crystal	space group	method	remark	result	experiment
BaGd2O4	Pnma, #62	r²SCAN	-	largest site-resolved magnetic moment 6.85 Bohr magnetons; spontaneous magnetization 0.00 T; ferromagnetic stabilization energy relative to the lowest competing magnetic order -3 meV per magnetic atom	-
Ca2TaVO6	P21/m, #11	r²SCAN+U	-	largest site-resolved magnetic moment 1.52 Bohr magnetons; spontaneous magnetization 0.00 T; ferromagnetic stabilization energy relative to the lowest competing magnetic order -5 meV per magnetic atom	-
Ta3V7Si6	P-62m, #189	r²SCAN	-	largest site-resolved magnetic moment 1.13 Bohr magnetons; spontaneous magnetization 0.17 T; magnitude of the spin polarization at the Fermi level 13 %; ferromagnetic stabilization energy relative to the lowest competing magnetic order 10 meV per magnetic atom	-
CaCo2As2	I4/mmm, #139	r²SCAN	-	largest site-resolved magnetic moment 0.86 Bohr magnetons; spontaneous magnetization 0.24 T; magnitude of the spin polarization at the Fermi level 16 %; ferromagnetic stabilization energy relative to the lowest competing magnetic order 9 meV per magnetic atom	ordered moment = 0.37 μB (for Co, 10 K, saturation magnetisation)
V5Si	Cmmm, #65	r²SCAN	the magnetic order is undecided	largest site-resolved magnetic moment 0.51 Bohr magnetons; spontaneous magnetization 0.00 T; magnitude of the spin polarization at the Fermi level 0.00 %; ferromagnetic stabilization energy relative to the lowest competing magnetic order -2 meV per magnetic atom	-
La2Fe2Si2C	C2/m, #12	r²SCAN	-	largest site-resolved magnetic moment 1.68 Bohr magnetons; spontaneous magnetization 0.00 T; magnitude of the spin polarization at the Fermi level 0.00 %; ferromagnetic stabilization energy relative to the lowest competing magnetic order -81 meV per magnetic atom	-
Ni2V4O9	Cc	r²SCAN+U	-	largest site-resolved magnetic moment 1.64 Bohr magnetons; ferromagnetic stabilization energy relative to the lowest competing magnetic order -34 meV per magnetic atom	-
YZrSb	I4/mmm, #139	r²SCAN+rVV10	the magnetic order is undecided	largest site-resolved magnetic moment 0.08 Bohr magnetons; spontaneous magnetization 0.05 T; magnitude of the spin polarization at the Fermi level 21 %; ferromagnetic stabilization energy relative to the lowest competing magnetic order 0.0 meV per magnetic atom	-
Gd3InSi	I4/mcm, #140	r²SCAN	-	largest site-resolved magnetic moment 7.45 Bohr magnetons; spontaneous magnetization 0.00 T; magnitude of the spin polarization at the Fermi level 0.00 %; ferromagnetic stabilization energy relative to the lowest competing magnetic order -22 meV per magnetic atom	-
TiVO3	R3c, #161	r²SCAN+U+rVV10	-	largest site-resolved magnetic moment 1.94 Bohr magnetons; spontaneous magnetization 0.00 T; ferromagnetic stabilization energy relative to the lowest competing magnetic order -64 meV per magnetic atom	-
MnRuP	Pnma	r²SCAN	-	largest site-resolved magnetic moment 3.76 Bohr magnetons; spontaneous magnetization 0.00 T; magnitude of the spin polarization at the Fermi level 0.00 %; ferromagnetic stabilization energy relative to the lowest competing magnetic order -55 meV per magnetic atom	-
TmMn6Ga2Sn4	P6/mmm	r²SCAN	4f moments left out	largest site-resolved magnetic moment 3.55 Bohr magnetons; spontaneous magnetization 0.00 T; magnitude of the spin polarization at the Fermi level 0.00 %; ferromagnetic stabilization energy relative to the lowest competing magnetic order -4 meV per magnetic atom	-
Zn2NiSeO6	R3, #146	r²SCAN+U	-	largest site-resolved magnetic moment 1.68 Bohr magnetons; spontaneous magnetization 0.00 T; ferromagnetic stabilization energy relative to the lowest competing magnetic order -1 meV per magnetic atom	-
BaSrCo2O6	P-6m2, #187	r²SCAN	the magnetic order is undecided	largest site-resolved magnetic moment 0.76 Bohr magnetons; spontaneous magnetization 0.19 T; magnitude of the spin polarization at the Fermi level 100 %; ferromagnetic stabilization energy relative to the lowest competing magnetic order 4 meV per magnetic atom	-
Dy4Cd	I4/mmm, #139	r²SCAN	4f moments left out	largest site-resolved magnetic moment 0.28 Bohr magnetons; spontaneous magnetization 0.08 T; magnitude of the spin polarization at the Fermi level 17 %	-
MnFe4Ga	P3m1, #156	r²SCAN	-	largest site-resolved magnetic moment 2.65 Bohr magnetons; spontaneous magnetization 2.00 T; magnitude of the spin polarization at the Fermi level 5 %; ferromagnetic stabilization energy relative to the lowest competing magnetic order 40 meV per magnetic atom	-
Mn4Al3	C2/m, #12	r²SCAN	-	largest site-resolved magnetic moment 3.48 Bohr magnetons; spontaneous magnetization 0.00 T; magnitude of the spin polarization at the Fermi level 0.00 %; ferromagnetic stabilization energy relative to the lowest competing magnetic order -87 meV per magnetic atom	-
SmFeCo	Imma, #74	r²SCAN	4f moments left out	largest site-resolved magnetic moment 2.70 Bohr magnetons; spontaneous magnetization 0.72 T; magnitude of the spin polarization at the Fermi level 54 %; ferromagnetic stabilization energy relative to the lowest competing magnetic order 64 meV per magnetic atom	-
Zr2CrFe3	Amm2, #38	r²SCAN	-	largest site-resolved magnetic moment 2.61 Bohr magnetons; spontaneous magnetization 0.69 T; magnitude of the spin polarization at the Fermi level 18 %; ferromagnetic stabilization energy relative to the lowest competing magnetic order -44 meV per magnetic atom	-
Bi16Ni7VO48	C2/m, #12	r²SCAN+U	the magnetic order is undecided	largest site-resolved magnetic moment 1.70 Bohr magnetons; spontaneous magnetization 0.04 T; magnitude of the spin polarization at the Fermi level 1 %; ferromagnetic stabilization energy relative to the lowest competing magnetic order -13 meV per magnetic atom	-
Mn7Ru3	P21, #4	r²SCAN	-	largest site-resolved magnetic moment 3.86 Bohr magnetons; spontaneous magnetization 0.23 T; magnitude of the spin polarization at the Fermi level 1 %; ferromagnetic stabilization energy relative to the lowest competing magnetic order -247 meV per magnetic atom	-
MnNi3Ga	C2/c, #15	r²SCAN	-	largest site-resolved magnetic moment 3.51 Bohr magnetons; spontaneous magnetization 0.00 T; magnitude of the spin polarization at the Fermi level 0.00 %; ferromagnetic stabilization energy relative to the lowest competing magnetic order -7 meV per magnetic atom	-
Fe7Ge3	R-3m	GGA-PBEsol	-	largest site-resolved magnetic moment 2.58 Bohr magnetons; spontaneous magnetization 0.00 T; magnitude of the spin polarization at the Fermi level 0.00 %; ferromagnetic stabilization energy relative to the lowest competing magnetic order -5 meV per magnetic atom	-
Gd2Mn3Cu9P7	P-6, #174	r²SCAN	the magnetic order is undecided	largest site-resolved magnetic moment 6.99 Bohr magnetons; spontaneous magnetization 0.36 T; magnitude of the spin polarization at the Fermi level 12 %; ferromagnetic stabilization energy relative to the lowest competing magnetic order -101 meV per magnetic atom	-
Ag8PtIn7Te8Se8	P1, #1	r²SCAN+rVV10	-	largest site-resolved magnetic moment 0.17 Bohr magnetons; spontaneous magnetization 0.00 T; ferromagnetic stabilization energy relative to the lowest competing magnetic order -6 meV per magnetic atom	-
GdFeB4	Pbam, #55	r²SCAN	-	largest site-resolved magnetic moment 6.96 Bohr magnetons; spontaneous magnetization 1.09 T; magnitude of the spin polarization at the Fermi level 21 %; ferromagnetic stabilization energy relative to the lowest competing magnetic order -28 meV per magnetic atom	-
Ce2Ru3Ir3B4	P6/mmm, #191	r²SCAN	-	largest site-resolved magnetic moment 0.63 Bohr magnetons; spontaneous magnetization 0.10 T; magnitude of the spin polarization at the Fermi level 59 %; ferromagnetic stabilization energy relative to the lowest competing magnetic order 5 meV per magnetic atom	-
schafarzikite-type NiSb2O4	-	r²SCAN	-	largest site-resolved magnetic moment 1.65 Bohr magnetons; spontaneous magnetization 0.00 T; ferromagnetic stabilization energy relative to the lowest competing magnetic order -11 meV per magnetic atom	-
In7WSe20	P1	r²SCAN+rVV10	-	largest site-resolved magnetic moment 1.47 Bohr magnetons; spontaneous magnetization 0.00 T; ferromagnetic stabilization energy relative to the lowest competing magnetic order -21 meV per magnetic atom	-
Ca3La2Ag3NbF18	Pm, #6	r²SCAN	the magnetic order is undecided	largest site-resolved magnetic moment 1.01 Bohr magnetons; spontaneous magnetization 0.06 T; ferromagnetic stabilization energy relative to the lowest competing magnetic order 0.0 meV per magnetic atom	-
Ca16Mo15SiO48	P-1, #2	r²SCAN+U	-	largest site-resolved magnetic moment 1.07 Bohr magnetons; spontaneous magnetization 0.02 T; ferromagnetic stabilization energy relative to the lowest competing magnetic order -25 meV per magnetic atom	-
In15Ge16TcTe48	C2, #5	r²SCAN+rVV10	the magnetic order is undecided	largest site-resolved magnetic moment 1.55 Bohr magnetons; spontaneous magnetization 0.01 T; ferromagnetic stabilization energy relative to the lowest competing magnetic order 0.0 meV per magnetic atom	-